DFT results

| Formula | Space group | System | Method | Remark | Result | experimental value |
|---|---|---|---|---|---|---|
| trigonal GdInIr | P31m | Rh(Ir) center (next to 6 Gd and 3 In), 1/9 substitution | DFT-PBEsol | - | mean density of states in a window of roughly ±0.4 eV centred on EF 0.701 states/eV per atom; spin polarization P close to the Fermi level -3.98 %; net spin magnetization integrated over the cell 63.55 μB; largest on-site spin moment 6.988 μB | - |
| Sc8C3N | R-3m | neutral C vacancy, 24-atom cell, from the pure elements | PET-MAD-S 1.6 (machine-learned potential) | - | ΔEf 2.33 eV | - |
| ZnSiO3 | Ibam | As substituting for Zn, 1 in 8 | DD-r²SCANH | doubtful | calculated largest energy gap near the Fermi level 4.484 eV | - |
| monoclinic CuH₂K | C2/m | (110)-oriented surface, 8.3 Å thick film | DFT-PBEsol | - | surface energy γ 0.46 J m-2 | - |
| orthorhombic CdHgOSe | Pca2₁ | - | DFT-PBEsol | - | mean density of states in a window of roughly ±0.4 eV centred on EF 0.237 states/eV per atom; Hill shear modulus 12.95 GPa; Hill-averaged Young's modulus 36.27 GPa; Poisson's ratio (Hill) 0.401; longitudinal sound velocity vl (polycrystalline) 3.124 km s⁻¹; speed of sound (shear waves, polycrystal) 1.271 km s⁻¹ | - |
| MgZn3O4 | Cc | Ga substituting for Zn (site 3 of 3), 1 in 12 | DFT-HSE06 | - | calculated largest energy gap near the Fermi level 2.725 eV; calculated E_LUMO − E_HOMO 0.000 eV | MgZn3O4 (alloy, P63mc): band gap = 3.83 eV (film, optical absorption) |
| Zr2MnRh | P4/mmm | - | DFT-r2SCAN | - | volume per atom 16.8 Å3/atom | - |
| A15 SnTa₃ | - | Hf(Ta) center, 1/24 substitution | DFT-PBEsol | - | mean density of states in a window of roughly ±0.4 eV centred on EF 1.003 states/eV per atom | - |
| HfCoNiSi3 | R3m | Pt substituting for Ni, 1 in 4 | OFR2 | doubtful: it includes the strain energy of another functional's geometry | energy of substitution -0.43 eV | - |
| trigonal HfO₆Pt₂ | P3̄1m | (112̄0)-oriented surface, 10.4 Å thick film | HISS | doubtful: it includes the strain energy of another functional's geometry | surface energy γ 2.21 J m-2 | - |
| Ga2Al3As3Sb2 | Imm2 | - | r²SCAN+rVV10+SOC | doubtful: it includes the strain energy of another functional's geometry | heat of formation -0.37 eV/atom | - |
| hexagonal GaNiV | P6̄m2 | (112̄0)-oriented surface, 6.1 Å thick film | DFT-PBEsol | - | surface energy γ 2.29 J m-2 | - |
| tetragonal FePt₄ | I4/m | - | MACE-MPA-0 (machine-learned potential) | - | volume per atom 15.1 Å3/atom | - |
| Cr₂MnO₈ | - | isolated sheet | SCAN+rVV10 | - | VBM depth below vacuum 9.11 eV | - |
| InAl2As2Sb | P3m1 | Zn substituting for In (next to 1 As and 3 Sb), 1 in 8 | DFT-HSE06 | doubtful | net spin magnetization integrated over the cell 0.000 μB; largest on-site spin moment 0.000 μB | - |
| HfTe | - | film with its surfaces parallel to the (112̄0) planes, roughly 7 angstroms thick | optB86b-vdW | - | E_vac − E_CBM 3.78 eV | - |
| rhombohedral CoNi₃TaZr | R3m | - | BEEF-vdW | - | volume per atom 13.6 Å3/atom | - |
| orthorhombic Ag₂Au₆Rh | Immm | - | PET-OMat-S (machine-learned potential) | - | volume per atom 17.4 Å3/atom | - |
| trigonal AuPd₂Te₆ | P3̄1m | Hᵢ⁰ center, 27-atom simulation cell | DFT-PBEsol | - | mean density of states in a window of roughly ±0.4 eV centred on EF 0.509 states/eV per atom | - |
| orthorhombic BrFRb | Fmmm | - | DFT-r2SCAN | - | volume per atom 26.7 Å3/atom | - |
| CaAsSe3 | P1 | C substituting for As (site 1 of 2), 1 in 6 | DFT (LDA) | - | net spin magnetization integrated over the cell 0.998 μB; largest on-site spin moment 0.327 μB | - |
| rhombohedral SSbTi₂ | R3m | As(Sb) center, 1/16 substitution | v2-sregTM | - | mean density of states in a window of roughly ±0.4 eV centred on EF 0.711 states/eV per atom | - |
| rhombohedral perovskite KNbO₃ | - | In(Nb) center, 1/7 substitution | DD-r²SCANH | doubtful: the moment doesn't fit the electron count, so bands are partly filled on this k-mesh | calculated largest energy gap near the Fermi level 3.456 eV; calculated E_LUMO − E_HOMO 0.000 eV; net spin magnetization integrated over the cell 0.996 μB; largest on-site spin moment 0.106 μB | - |
| trigonal Al₃CoNiRh | P3m1 | (112̄0)-oriented surface, 8.2 Å thick film | DFT-PBEsol | - | electron work function 4.94 eV | - |